| crystal | space group | method | result | expt. |
|---|---|---|---|---|
| lead chloride phosphate | P63/m, No. 176 | HSE06+D3 | lattice constant a 9.948 angstrom; lattice constant c 7.257 angstrom | a = 9.977 Å (apatite) |
| K2SO4 | Pnma | BLYP | incompressibility 22 GPa | - |
| 1:2 ordered perovskite barium magnesium tantalum oxide | - | HSEsol | low-frequency dielectric constant 27 | static permittivity = 24 (ceramic, sintered at 1640 C) |
| AuCu3-type LuPd3 | - | SCAN | mean atomic volume 16 Å³ per atom | volume = 16.35 Å³/atom (diffraction) |
| vaesite (nickel disulphide) | - | optB86b-vdW | spin contribution to the Ni magnetic moment 0.53 μB | ordered moment = 1.205 μB (for Ni, 1.5 K, time-of-flight neutron powder diffraction) |
| CsGeB3O7 | Pna21, No. 33 | r²SCAN | mean atomic volume 14 Å³ per atom | volume = 13.69 Å³/atom (293 K, diffraction) |
| cubic pyrochlore Cd2Re2O7 | - | B3LYP | θ_Debye 461 K | Debye temperature = 458 K |
| delta-TiH2 | Fm-3m | r2SCAN+rVV10 | formation energy -0.6 eV atom⁻¹ | formation enthalpy = -0.497 eV/atom (cubic, 298 K) |
| K3Mo10O30 | C2/m, No. 12 | PBEsol | longitudinal wave velocity vl 4.55 km s⁻¹; shear sound velocity 2.71 km s⁻¹; θ_Debye 322 K | K0.30MoO3 (alloy, C2/m): Debye temperature = 320 K (calorimetric, low-temperature specific heat) |
| Co2Al5 | P63/mmc, No. 194 | r2SCAN+D4 | spin contribution to the Co magnetic moment 0.00 μB | - |
| K2CuGa3Se6 | C2/c, No. 15 | r2SCAN+rVV10 | mean atomic volume 26 Å³ per atom | volume = 26.18 Å³/atom (293 K, diffraction) |
| LiCu3TiS4 | P-43m, No. 215 | r2SCAN+D4 | formation energy -1.0 eV atom⁻¹ | - |